Calculated properties

GLLB-SC gives CuAu-ordered In₀.₅Ga₀.₅P in #115 (-0.5% strain applied along the [001] axis) a computed smallest direct gap of 1.791 eV. In the lab, unstrained In0.5Ga0.5P (alloy, F-43m) shows a band gap of 1.85 eV (direct).
hybrid DFT (HSE06) predicts that tetragonal GaAsS₄ in #82 has a computed smallest direct gap of 3.308 eV.
hybrid DFT (HSE06) predicts that rhombohedral Zn₄Cd₃Se₇ in #160 has a computed smallest direct gap of 1.694 eV and a hole mass (harmonic mean over directions) of 0.377 m_e.
LC-ωPBE predicts that orthorhombic Hg₄MgSeTe₄ in #44 (P = 1 GPa) has a computed smallest direct gap of 4.737 eV.
mBJ predicts that SnGe6Si in I-4 (+3% biaxial strain in the (001) plane) has a computed smallest direct gap of 0.285 eV.
hybrid DFT (HSE06) predicts that rhombohedral Cu₃K₃P₂ in #166 (P = 4 GPa) has a computed smallest direct gap of 2.033 eV.
HSE06+D3 gives tetragonal FeO₄ in #121 (P = 6 GPa) (remark: doubtful: two programs disagree under rVV10) a computed smallest direct gap of 1.744 eV.
r2SCAN0 gives orthorhombic Sc₂SSe₂ in #71 (+3% isotropic strain within the (001) plane) a computed smallest direct gap of 3.152 eV.
DD-r2SCANH predicts that orthorhombic HfCdO₃ in #63 (at the lattice parameters of CaHfO₃) has a computed smallest direct gap of 4.866 eV.
r2SCAN+rVV10 predicts that trigonal GeGaAsTe in #156 has a computed smallest direct gap of 0.352 eV.
PBE0 predicts that stannite Cu2HgGeS4 in I-42m (-1% biaxial strain in the (110) plane) has a computed smallest direct gap of 1.766 eV. Experiment gives unstrained Cu2HgGeS4 (high-temperature orthorhombic, Pmn21) a band gap of 1.6 eV.
evGW@r2SCAN predicts that tetragonal Al₂Ga₄Sb₃As₃ in #115 has a computed smallest direct gap of 1.138 eV.
DFT (r2SCAN) predicts that monoclinic BiO₂ in #15 (+2% strain applied along the [001] axis) has a computed smallest direct gap of 1.764 eV. As measured, unstrained BiO2 (C2/c) has an optical gap of 2.0 eV (at an unstated temperature).
hybrid DFT (HSE06) gives Rb4HCl2Br in P2/m (on the lattice of Cs4HCl2Br) a computed smallest direct gap of 4.134 eV.
GLLB-SC predicts that tetragonal GaSc₂N₃ in #139 (+2% isotropic strain within the (001) plane) has a computed smallest direct gap of 2.056 eV.
DD-r2SCANH predicts that tetragonal ordered ZnS₀.₇₅Se₀.₂₅ in #115 (P = 16 GPa) has a computed smallest direct gap of 4.107 eV.
hybrid DFT (HSE06) gives tetragonal AlGa₄AgSe₈ in #111 a computed smallest direct gap of 1.718 eV.
optB88-vdW gives orthorhombic AlGa₂N₂P in #44 (+2.4% biaxial strain in (001), no Poisson relaxation) a computed smallest direct gap of 0.292 eV.
r2SCAN+SOC predicts that cubic MoMgSrBaO₆ in #216 (P = 15 GPa) has a computed smallest direct gap of 2.644 eV.
GW (G0W0 from HSE06) predicts that B3 BeSe (+2.4% biaxial strain in (111), no Poisson relaxation) has a computed smallest direct gap of 5.616 eV. Experimentally, unstrained BeSe (zincblende, F-43m) has a smallest direct gap of 5.5 eV (direct gap at zone centre).
evGW@r2SCAN predicts that tetragonal ZrIn₂ZnN₄ in #82 (at the lattice parameters of ZnSc₂ZrN₄) has a computed smallest direct gap of 3.158 eV.
DFT-PBEsol predicts that monoclinic HfLi₂Sr₂Se₅ in #12 (-1% isotropic strain within the (001) plane) has a computed smallest direct gap of 0.846 eV.
DD-r2SCANH predicts that trigonal TiZrHfO₆ in #156 has a computed smallest direct gap of 4.781 eV.
HISS predicts that sphalerite (ZnS) ([110]–[001] shear strain: +2.25%) has a computed smallest direct gap of 3.859 eV, an energy relative to the unstrained cell of 1.620 meV/atom and a shear stress of 1.179 GPa. Experiment gives ZnS (sphalerite, F-43m) a band gap of 3.8 eV (p-type).